Computed values

compound & symmetry & case & method & remark & result & measured \\
\hline
MoO3-II & P21/m & - & r²SCAN+rVV10 & - & magnetic moment per atom 0.00 μB/atom & - \\
H–Si–S–Si–Br dimers at −2% strain & - & - & r²SCAN ΔSCF with a full core hole & - & Si 2p XPS shift of the right-hand atom 1.24 eV & - \\
BaGe₃O₉Zr & P6̄c2 & - & r2SCAN meta-GGA & - & crystallographic density D_x 4.47 g/cm³; ΔE vs. competing phases 12 meV atom⁻¹; cohesive energy per atom 5.69 eV per atom & - \\
Ga₂SeTe & P3̄m1 & - & HSE06 hybrid DFT & - & computed E_g^dir 1.23 eV & GaTe0.5Se0.5 (alloy, monoclinic, C2/m): band gap 1.8 eV (nanostructure, photoluminescence) \\
In₂Pt (111) & Fm3̄m & - & DFT (PBE) & - & E_vac − E_F 4.08 eV & - \\
Ba3Y2O5Se & Pmm2 & - & r2SCAN meta-GGA & - & donor level depth E_C − E_D (hydrogenic model) 6.56 meV; hydrogenic donor radius 22.2 Å; static dielectric constant for point-charge screening 50.0 & - \\
PaTe (011̄2) & R3̄m & - & r2SCAN meta-GGA & - & surface formation energy 0.60 J m-2 & - \\
AlCuS₂ & Cm & - & HSE06+D3 & - & computed energy gap 2.31 eV & AlCuS2 (chalcopyrite, I-42d): band gap 3.5 eV (298 K) \\
Co₂Gd₃P₅ & I4/mmm & - & r2SCAN meta-GGA & - & crystallographic density D_x 6.72 g/cm³; ΔE vs. competing phases 117 meV atom⁻¹; cohesive energy per atom 5.00 eV per atom; DOS at E_F 0.29 per eV per atom & - \\
L21 GaNi₂Ta (110) & - & no spin & r2SCAN meta-GGA & - & E_vac − E_F 4.54 eV & - \\
MgZnCl4 & I-4 & - & r2SCAN meta-GGA & - & computed E_g^dir 5.36 eV & - \\
tetragonal BaNi2As2 & I4/mmm & (101) surface, no spin & r2SCAN meta-GGA & - & surface formation energy 0.73 J m-2 & - \\
AcIr₄Lu₃ & P4/mmm & - & r2SCAN meta-GGA & - & crystallographic density D_x 15.73 g/cm³; cohesive energy per atom 6.45 eV per atom; DOS at E_F 0.351 per eV per atom & - \\
CuRhS₄Ta₂ & P1̄ & no spin & r2SCAN meta-GGA & - & crystallographic density D_x 7.48 g/cm³; cohesive energy per atom 5.46 eV per atom; DOS at E_F 0.029 per eV per atom & - \\
4H-SiC with aluminum and phosphorus doping concentrations of 10^20.5 and 10^20.1 cm⁻³, respectively, annealed at 1200 °C after growth at 2200 °C with an anion share of 1 and a hydrogen pressure of 10^−1 bar & - & - & VASP (PBEsol with hybrid band edges) & hydrogen from H2 or its compound with the anion, whichever gives it the lower chemical potential & log₁₀ of the valence-band hole concentration in cm⁻³ 16.64; acceptor ionization energy E_A 0.354 eV; log₁₀(solubility/cm⁻³) 20.48; μ − μ_sat 0.0204 eV & - \\
BiCs₈Te & P4mm & - & rev-vdW-DF2 & the magnetic order is undecided & magnetic moment per atom 0.03 μB/atom & - \\
Fe₂La₃SeSi₂ & I4/mmm & - & r2SCAN meta-GGA & - & magnetic moment per atom 0.00 μB/atom & - \\
boron-doped silicon grown at 1150 °C with a dopant concentration of 10^18.6 cm⁻³ & - & - & HSE (25% exact exchange in Si, 33% in Ge) defect energies in mass action & an upper limit & log10 of the compensating charge concentration in cm⁻³ 12 & - \\
Hf₄NaPd₂Tc₃ & P4/mmm & - & r2SCAN meta-GGA & - & crystallographic density D_x 11.67 g/cm³; cohesive energy per atom 5.88 eV per atom; DOS at E_F 0.706 per eV per atom & - \\
Ni3B12S8 & R-3m & - & HSE06 hybrid DFT & - & computed E_g^dir 1.46 eV & - \\
cerium-doped {Ca₇Lu₅}[Mg₃Sc₃Al₂](Si₁₀Al₂)O₄₈ garnet & - & - & VASP (LDA) & - & host lattice constant 11.898 Å; E_em 2.421 eV; vibrational linewidth at 300 K 230 meV & - \\
CaHPd₃ & Pm3̄m & - & r2SCAN meta-GGA & - & computed energy gap 0.00 eV & - \\
FeSi-type OsSi & P213 & - & r2SCAN meta-GGA & - & B_0 224 GPa & - \\
Nb4Hg2C3 & P-3m1 & (0001) surface & r²SCAN+rVV10 & - & surface formation energy 0.83 J m-2 & - \\